{"compound": "Zr₂Cu₃Si (zirconium copper silicide)", "space_group": "R-3m", "system": "on the lattice of Zr2Rh3Si", "method": "PBEsol+SOC", "remark": "doubtful: a missing or small moment may come from starting with too little spin, or none", "N(E) within ~0.2 eV of E_F [states/eV per atom]": 1.419, "maximum local spin moment [μ_B]": 0.003}
{"compound": "Ba2MgAs2", "space_group": "Cmc21", "method": "MACE-MPA-0 (machine-learned potential)", "formation enthalpy [eV/atom]": -1.0}
{"compound": "HgAg₂SiO₄", "space_group": "Pmn2₁", "method": "r2SCAN", "crystal density [g/cc]": 7.387, "mean NN distance [Å]": 1.867, "lattice parameter along the a axis [Å]": 6.470, "unit-cell parameter b [Å]": 6.421, "unit-cell edge length c [Å]": 5.502, "mean first-shell distance at the O site [Å]": 1.640}
{"compound": "intermetallic NiMgGa", "space_group": "Amm2", "method": "PBEsol", "lowest zone-center optical phonon frequency (negative if imaginary) [cm⁻¹]": 71.86}
{"compound": "Mg₄K₂Cs₂SbAs₃", "space_group": "I4mm", "method": "HSE06", "formation enthalpy [eV/atom]": -0.7}
{"compound": "ZnIrF6", "space_group": "R-3", "method": "PBEsol", "remark": "without LO-TO splitting", "highest optical phonon frequency at Γ [cm⁻¹]": 625}
{"compound": "CaF2", "space_group": "Fm-3m", "system": "-0.75% uniaxial strain along [110]", "method": "HSE06", "calculated direct band gap [eV]": 9.721, "observed": "unstrained CaF2 (Fm-3m): smallest direct gap 12.1 eV (far-UV reflectance)"}
{"compound": "Hf2TaIr", "space_group": "P4/mmm", "system": "on the lattice of Hf2TaNi", "method": "HSE06", "N(E) within ~0.2 eV of E_F [states/eV per atom]": 0.729, "mean carrier speed at the Fermi energy [10⁵ m/s]": 3.756}
{"compound": "Sc3Ru2Si", "space_group": "P4/mmm", "method": "PBEsol", "B_0 [GPa]": 138}
{"compound": "intermetallic Mn₂IrSn", "space_group": "F-43m", "method": "PET-OMat-S (machine-learned potential)", "remark": "not the ground state", "formation enthalpy [eV/atom]": 0.0}
{"compound": "Ga₃Au₃SSe₅", "space_group": "Cm", "method": "r2SCAN+D3(BJ)", "N(E) within ~0.4 eV of E_F [states/eV per atom]": 0.275}
{"compound": "orthorhombic OsB2", "space_group": "Pmmn", "method": "PBEsol", "average volume per atom [Å³/atom]": 9, "observed": "volume 9.18 Å³/atom (diffraction)"}
{"compound": "AgInTe2", "space_group": "I-42m", "system": "-0.5% biaxial strain in the (110) plane", "method": "PBEsol", "average volume per atom [Å³/atom]": 33, "observed": "unstrained AgInTe2 (I-42d): volume 33.02 Å³/atom (diffraction)"}
{"compound": "Cs4Ca4SbPAs2", "space_group": "I4mm", "method": "optPBE-vdW", "remark": "doubtful", "hole conductivity effective mass (directional harmonic mean) [mₑ]": 1.344}
{"compound": "Al₂AgCuSe₂Te₂", "space_group": "P1", "method": "HSE06", "calculated electronic band gap [eV]": 2.1}
{"compound": "monoclinic Cu2GeS3", "space_group": "Cc", "system": "-0.8% uniaxial strain along [001]", "method": "HISS", "calculated direct band gap [eV]": 2.060, "strain energy [meV/atom]": 0.377, "σ (uniaxial, tension positive) [GPa]": -0.798, "observed": "unstrained Cu2GeS3 (Cc): band gap 1.65 eV (powder, 295 K, quantum-efficiency edge)"}
{"compound": "Mg₅ZnO₆ (magnesium zinc oxide)", "space_group": "P4/mmm", "system": "at 1.5 GPa", "method": "MVS", "calculated direct band gap [eV]": 4.971}
{"compound": "Ba₂RuInO₆ (barium ruthenium indium oxide)", "space_group": "Fm-3m", "method": "PBEsol", "remark": "not the ground state", "B_0 [GPa]": 154}
{"compound": "Al5P4As", "space_group": "R3m", "method": "r2SCAN", "CBM effective mass [mₑ]": 0.32}
{"compound": "Mo6RuCo", "space_group": "Pm-3", "system": "on the lattice of V6RuCo", "method": "r2SCAN", "mean NN distance [Å]": 2.397, "average distance from the Mo site to its 14 nearest neighbors [Å]": 2.722}
{"compound": "intermetallic ZrNbAl₆", "space_group": "Cmmm", "method": "HISS+SOC", "calculated electronic band gap [eV]": 0.0}
{"compound": "intermetallic SrCu₃Ag₂", "space_group": "Imm2", "method": "MS-B86bl", "average volume per atom [Å³/atom]": 18}
{"compound": "WReS₄ (tungsten rhenium sulfide)", "space_group": "P-6m2", "method": "r2SCAN", "N(E) within ~0.2 eV of E_F [states/eV per atom]": 0.576}
{"compound": "LaScO₃ (lanthanum scandium oxide)", "space_group": "R3c", "method": "SOGGA", "remark": "doubtful: it includes the strain energy of another functional's geometry", "formation enthalpy [eV/atom]": -3.5}